Calculated properties

* tungsten trioxide (P4̄2₁m), neutral W-site vacancy, 32-atom cell, O-rich: DFT-PBE (remark: doubtful: it includes the strain energy of another functional's geometry) formation energy E_f 3.70 eV
* Ge₂O₆Ti (C2): PBE+U (remark: doubtful) mh* (harmonic average over directions) 4.164 m₀
* Mn-Fe-Pt-Ni compound MnFePtNi (P4mm), neutral Mn-site vacancy, 32-atom cell: DFT-PBEsol N(E) within ~0.4 eV of EF 0.896 states/eV per atom, near-EF spin polarization -27.89 %, total spin moment per cell 55.4 Bohr magnetons, largest atomic spin magnetic moment 3.414 Bohr magnetons
* In₂SSe (Cm), freestanding sheet, 2 layers: PBE+D3(BJ) mean nearest-neighbor separation 2.578 Å, vertical height h between the lowest and highest atoms 13.69 Å, average interlayer spacing 8.218 Å
* scandium yttrium nitride (ScYN₂), slab model of the (112̄0) surface, about 8 Å thick, with Al for the outermost Sc: DFT-PBEsol mean nearest-neighbor separation 1.998 Å, vertical height h between the lowest and highest atoms 5.918 Å, distance from a substituent to the closest unsubstituted atom of the slab 1.843 Å
* FH₂La (P6/mmm), O substitutional on H, 4.17% O: PBE+D3 (remark: doubtful) total spin moment per cell 0.000 Bohr magnetons, largest atomic spin magnetic moment 0.000 Bohr magnetons
* indium scandium aluminum oxide (InScAl₂O₆) (P2₁/c): DFT-r2SCAN formation energy -2.87 eV/atom
* cristobalite-type boron arsenate, Ge substitutional on As, 1 in 5: DFT-PBEsol total spin moment per cell 1 Bohr magnetons, largest atomic spin magnetic moment 0.139 Bohr magnetons
* tungsten molybdenum telluride (WMo₃Te₈) (Pmm2): rev-vdW-DF2 calculated widest band gap in the vicinity of the Fermi level 0.729 eV, calculated gap between the highest occupied and lowest unoccupied levels 0.729 eV
* molybdenum aluminum silicide (MoAlSi) (P3₂12): DFT (LDA) N(E) within ~0.4 eV of EF 0.453 states/eV per atom
* Ga4Se3S (P3m1), Zn substituting for Ga (site 4 of 4), under +2% of biaxial strain in the (0001) plane, 1 in 16: SevenNet-0+D3(BJ) (machine-learned potential) substitutional energy 0.59 eV
* palladium thiophosphate (P3̄m1), freestanding sheet, 3 layers: PBE+D3(BJ) calculated energy gap 1.48 eV [experimental value: Pd3P2S8 (P-3m1): optical gap 2.57 eV (nanostructure, 2 layers, UV-Vis absorption onset)]
* As₂GeOSi (P2₁): DFT-PBEsol electron effective mass m* 0.31 m₀
* yttrium scandium indium oxide (Y₃ScIn₄O₁₂) (R3): DFT-PBE crystal density 5.870 g/cm^3, mean nearest-neighbor separation 2.154 Å, cell parameter a 5.626 Å, c 29.82 Å, average distance d_avg from Sc to the 6 nearest atoms 2.170 Å, average distance d_avg from Y to the 6 nearest atoms 2.292 Å
* strontium disulfide (I4/mcm): HSE06@PBE calculated widest band gap in the vicinity of the Fermi level 2.369 eV, calculated gap between the highest occupied and lowest unoccupied levels 2.369 eV [experimental value: SrS2 (C2/c): band gap 2.47 eV (nanostructure, diffuse reflectance)]
* GeTe, sheet: DFT-r2SCAN valence band maximum below the vacuum level 4.29 eV